zirconium carbide in Fm-3m, No. 225, keeping the TaC lattice; PET-OMat-S (machine-learned potential); VRH shear modulus G: 234.7 GPa; polycrystalline Young's modulus (Hill): 585.9 GPa; single-crystal elastic constant C11: 834.0 GPa; single-crystal elastic constant C12: 164.5 GPa; single-crystal elastic constant C44: 184.5 GPa; Hill-averaged Poisson ratio: 0.248 [observed: unstrained ZrC (B1, Fm-3m): Young's modulus 400 GPa; unstrained ZrC (Fm-3m): shear modulus 162 GPa, C11 470 GPa (roughly, at room temperature, from phonon dispersion curves), C12 100 GPa (roughly, at room temperature, from phonon dispersion curves), C44 160 GPa (roughly, at room temperature, from phonon dispersion curves); unstrained ZrC (cubic, Fm-3m): Poisson's ratio 0.196 (polycrystal, 293 K)]
wurtzite GaN in P63mc; DFT (PBEsol); VRH shear modulus G: 106.7 GPa; polycrystalline Young's modulus (Hill): 269.4 GPa; single-crystal elastic constant C11: 343.2 GPa; single-crystal elastic constant C12: 127.7 GPa; single-crystal elastic constant C13: 93.41 GPa [observed: shear modulus 121 GPa (wurtzite, single crystal, indentation), Young's modulus 323 GPa (single crystal, 298 K), C11 377 GPa (hexagonal, single crystal), C12 145 GPa (wurtzite, single crystal, bulk), C13 110 GPa (wurtzite, 298 K)]
Ga2InN3 in P-3m1, No. 164; PET-OMat-S (machine-learned potential); VRH shear modulus G: 105.8 GPa; polycrystalline Young's modulus (Hill): 267.3 GPa; single-crystal elastic constant C11: 352.1 GPa; single-crystal elastic constant C12: 130.6 GPa; single-crystal elastic constant C13: 79.99 GPa; single-crystal elastic constant C33: 410.6 GPa
In2TeSe in R3m, No. 160; DFT-LDA (remark: doubtful); VRH shear modulus G: 14.24 GPa; polycrystalline Young's modulus (Hill): 36.47 GPa; single-crystal elastic constant C11: 63.50 GPa; single-crystal elastic constant C12: 20.42 GPa; single-crystal elastic constant C13: 15.45 GPa; single-crystal elastic constant C33: 33.38 GPa
Ag5CuSn2 in Pmm2, No. 25; SevenNet-l3i5 (machine-learned potential); VRH shear modulus G: 11.91 GPa; polycrystalline Young's modulus (Hill): 34.09 GPa; Hill-averaged Poisson ratio: 0.432; polycrystalline longitudinal elastic wave velocity vl: 3.262 km s⁻¹; transverse elastic wave velocity in the polycrystal: 1.131 km s⁻¹; Debye temperature (elastic): 144.1 K
In4As3P in P-43m, No. 215; DFT (PBEsol); VRH shear modulus G: 27.39 GPa; polycrystalline Young's modulus (Hill): 71.05 GPa; single-crystal elastic constant C11: 82.13 GPa; single-crystal elastic constant C12: 46.42 GPa; single-crystal elastic constant C44: 36.49 GPa; Hill-averaged Poisson ratio: 0.297
CoZnCr4O8 in F-43m, No. 216; PET-OMat-S (machine-learned potential); VRH shear modulus G: 81.15 GPa; polycrystalline Young's modulus (Hill): 210.1 GPa; single-crystal elastic constant C11: 253.1 GPa; single-crystal elastic constant C12: 129.4 GPa; single-crystal elastic constant C44: 97.30 GPa; Hill-averaged Poisson ratio: 0.295
Mg4ZnO5 in I4/m, No. 87; DFT (PBE); VRH shear modulus G: 105.2 GPa; polycrystalline Young's modulus (Hill): 257.2 GPa; single-crystal elastic constant C11: 275.3 GPa; single-crystal elastic constant C12: 86.19 GPa; single-crystal elastic constant C13: 101.9 GPa
Sc2In2YN5 in R3m, No. 160; PET-OMat-S (machine-learned potential); VRH shear modulus G: 104.5 GPa; polycrystalline Young's modulus (Hill): 260.1 GPa; single-crystal elastic constant C11: 328.0 GPa; single-crystal elastic constant C12: 99.97 GPa; single-crystal elastic constant C13: 84.17 GPa; single-crystal elastic constant C33: 330.3 GPa
ScGaMgO4 in R3m, No. 160; SevenNet-l3i5+D3(BJ) (machine-learned potential); VRH shear modulus G: 62.83 GPa; polycrystalline Young's modulus (Hill): 166.2 GPa; single-crystal elastic constant C11: 239.7 GPa; single-crystal elastic constant C12: 127.0 GPa; single-crystal elastic constant C13: 110.2 GPa; single-crystal elastic constant C33: 234.9 GPa
WZ indium arsenide; r2SCAN meta-GGA; VRH shear modulus G: 28.40 GPa; polycrystalline Young's modulus (Hill): 73.18 GPa; single-crystal elastic constant C11: 99.08 GPa; single-crystal elastic constant C12: 42.31 GPa; single-crystal elastic constant C13: 30.11 GPa; single-crystal elastic constant C33: 115.3 GPa [observed: InAs (F-43m): shear modulus 28 GPa, Young's modulus 74 GPa]
calcium magnesium silicide in P4/nmm, No. 129, keeping the BaMgSi lattice; DFT (PBEsol); VRH shear modulus G: 21.52 GPa; polycrystalline Young's modulus (Hill): 48.48 GPa; single-crystal elastic constant C11: 62.67 GPa; single-crystal elastic constant C12: -1.67 GPa; single-crystal elastic constant C13: 10.48 GPa; single-crystal elastic constant C33: 33.91 GPa
Mn4AsP3 in P-6m2, No. 187; MACE-MPA-0 (machine-learned potential) (remark: doubtful: it relaxed to a cell whose proportions differ from the given one's by over 8%); VRH shear modulus G: 53.37 GPa; polycrystalline Young's modulus (Hill): 128.0 GPa; single-crystal elastic constant C11: 89.58 GPa; single-crystal elastic constant C12: 34.61 GPa; single-crystal elastic constant C13: 90.95 GPa; single-crystal elastic constant C33: 199.1 GPa
Li8GeO6 in P63cm, No. 185; DFT-LDA; VRH shear modulus G: 57.88 GPa; polycrystalline Young's modulus (Hill): 142.3 GPa; single-crystal elastic constant C11: 160.3 GPa; single-crystal elastic constant C12: 53.18 GPa; single-crystal elastic constant C13: 50.87 GPa
LaYF6 in P2/m; DFT (PBE); VRH shear modulus G: 30.95 GPa; polycrystalline Young's modulus (Hill): 80.78 GPa
HfTa2C3 in Cmcm, No. 63; PET-MAD-S 1.6 (machine-learned potential); VRH shear modulus G: 148.9 GPa; polycrystalline Young's modulus (Hill): 371.4 GPa; highest Γ-point phonon frequency of the simulation cell: 605.1 cm⁻¹; total energy with respect to the I4/mmm-ordered phase: -1.304 meV per atom
BaSr2MgGe2O8 in P-3m1, No. 164; r2SCAN meta-GGA; VRH shear modulus G: 61.33 GPa; polycrystalline Young's modulus (Hill): 153.0 GPa; single-crystal elastic constant C11: 173.9 GPa; single-crystal elastic constant C12: 60.21 GPa; single-crystal elastic constant C13: 45.19 GPa
CdHgTe2 in P-4m2, No. 115; r2SCAN+D3(BJ); VRH shear modulus G: 13.79 GPa; polycrystalline Young's modulus (Hill): 37.38 GPa; single-crystal elastic constant C11: 66.01 GPa; single-crystal elastic constant C12: 25.79 GPa; single-crystal elastic constant C13: 37.50 GPa
ScBiAl2O6 in R3, No. 146; MACE-MPA-0 (machine-learned potential); VRH shear modulus G: 86.04 GPa; polycrystalline Young's modulus (Hill): 216.3 GPa; single-crystal elastic constant C11: 320.6 GPa; single-crystal elastic constant C12: 135.0 GPa; single-crystal elastic constant C13: 66.19 GPa; single-crystal elastic constant C33: 211.4 GPa
akimotoite (magnesium metasilicate) in R-3, No. 148; rigid-ion Morse (force field); VRH shear modulus G: 76.77 GPa; polycrystalline Young's modulus (Hill): 202.9 GPa; single-crystal elastic constant C11: 361.7 GPa; single-crystal elastic constant C12: 154.0 GPa; single-crystal elastic constant C13: 81.90 GPa; single-crystal elastic constant C33: 353.9 GPa [observed: shear modulus 132 GPa (akimotoite), C11 472 GPa (ilmenite, single crystal), C12 153 GPa (single crystal, Brillouin spectroscopy at room conditions), C13 70 GPa (ilmenite structure, 298 K), C33 382 GPa (ilmenite structure, 298 K); MgSiO3 (phase not stated): Young's modulus 90 GPa (ceramic)]
lanthanum lutetium oxide in P3m1, No. 156; DFT (PBEsol); VRH shear modulus G: 32.22 GPa; polycrystalline Young's modulus (Hill): 89.57 GPa; single-crystal elastic constant C11: 224.8 GPa; single-crystal elastic constant C12: 153.2 GPa; single-crystal elastic constant C13: 90.56 GPa
CoNiCu2 in P4mm, No. 99; SevenNet-l3i5 (machine-learned potential); VRH shear modulus G: 71.06 GPa; polycrystalline Young's modulus (Hill): 190.5 GPa; single-crystal elastic constant C11: 314.0 GPa; single-crystal elastic constant C12: 106.0 GPa; single-crystal elastic constant C13: 167.1 GPa; single-crystal elastic constant C33: 291.4 GPa
In2Ga2Se3Te in P3m1; MACE-MPA-0+D3(BJ) (machine-learned potential); VRH shear modulus G: 15.95 GPa; polycrystalline Young's modulus (Hill): 40.28 GPa; single-crystal elastic constant C11: 63.01 GPa; single-crystal elastic constant C12: 24.33 GPa; single-crystal elastic constant C13: 11.92 GPa; single-crystal elastic constant C33: 41.54 GPa
TiMoAl in P3m1; EAM (force field); VRH shear modulus G: 23.45 GPa; polycrystalline Young's modulus (Hill): 63.86 GPa; single-crystal elastic constant C11: 137.1 GPa; single-crystal elastic constant C12: 66.28 GPa; single-crystal elastic constant C13: 42.02 GPa; single-crystal elastic constant C33: 123.4 GPa